1. TiS2 (P-3m1), sheet, 1 layer: r2SCAN E_vac − E_CBM 5.78 eV
2. niobium vanadium oxide (NbVO5) (Cm), (010) face, 5.5 Å thick: r2SCAN+D3(BJ)-ATM E_vac − E_CBM 4.74 eV
3. B3As2Sb(11-20) (P3m1), 7.0 Å thick: revTPSS E_vac − E_CBM 4.68 eV
4. lead mercury selenide (PbHgSe2) (R3m), 2D sheet, thickness of 3 layers: r2SCAN+D3(BJ) (remark: doubtful) E_vac − E_CBM 6.04 eV
5. MgPbO2 (P4/nmm), (100) surface, 8.0 Å film: LAK E_vac − E_CBM 2.91 eV
6. yellow TlI, 2D sheet, thickness of 3 layers: r2SCAN E_vac − E_CBM 2.67 eV [experiment: TlI (Cmcm): electron affinity = 3 eV]
7. K2ClBr(11-20) (R-3m), 8.8 Å thick: LDA E_vac − E_CBM 1.81 eV
8. In2GaAs2Sb(11-20) (P3m1), 6.6 Å thick: PBE E_vac − E_CBM 4.39 eV
9. AlNbO4 (Pbcn), (010) surface, 5.6 Å film: r2SCAN+rVV10 E_vac − E_CBM 3.43 eV
10. C (Fd-3m), (111) surface, 8.2 Å film, hydrogen-capped: RPBE E_vac − E_CBM 0.90 eV
11. TlBiSeTe(11-20) (R3m), 4.4 Å thick: r2SCAN E_vac − E_CBM 3.46 eV
12. cadmium mercury zinc telluride (CdHgZnTe3), slab cut parallel to the (010) plane, ~9 Å thick ({100} of the parent tetragonal lattice), outermost Te replaced by Se: PBE E_vac − E_CBM 4.55 eV
13. BP (P63/mmc), sheet, 4 layers: HSE06 E_vac − E_CBM 4.86 eV
14. magnesium zinc oxide (MgZnO2) (R3m), (11-20) face, 8.1 Å thick: PBEsol E_vac − E_CBM 3.63 eV
15. NaNO2 (Imm2), (010) surface, 8.1 Å film: BLYP E_vac − E_CBM 4.04 eV
16. wurtzite CdTe(11-20), 9.3 Å thick: PBE+D3(BJ) E_vac − E_CBM 3.85 eV [experiment: CdTe (zinc blende, F-43m): electron affinity = 4.3 eV]
17. indium gallium selenide (InGaSe2) (R3m), 2D sheet, 1 ML: PBE+D3 (remark: doubtful) E_vac − E_CBM 4.26 eV
18. chalcopyrite MgSiN2(110), 9.8 Å thick: PBEsol E_vac − E_CBM 2.79 eV
19. Sn2SSe (Pmc2_1), 2D sheet, 1 ML: LDA E_vac − E_CBM 3.58 eV
20. 1T-PtSe2 (P-3m1), sheet, 2 layers: PBE E_vac − E_CBM 4.58 eV
21. Al2O3 (R-3), (11-20) surface, 9.6 Å film: HSE06@PBE E_vac − E_CBM 3.28 eV [experiment: Al2O3 (amorphous): electron affinity = 3 eV]
22. InSe (R3m), sheet, 1 layer: r2SCAN+D4 E_vac − E_CBM 4.20 eV [experiment: InSe (layered, R3m): electron affinity = 4.45 eV (few layers)]
23. MnBi2Te4, sheet: HSE06 E_vac − E_CBM 3.92 eV
24. Al3PN2(110) (Cmc2_1), 10.1 Å thick: PBE+D3(BJ) E_vac − E_CBM 3.58 eV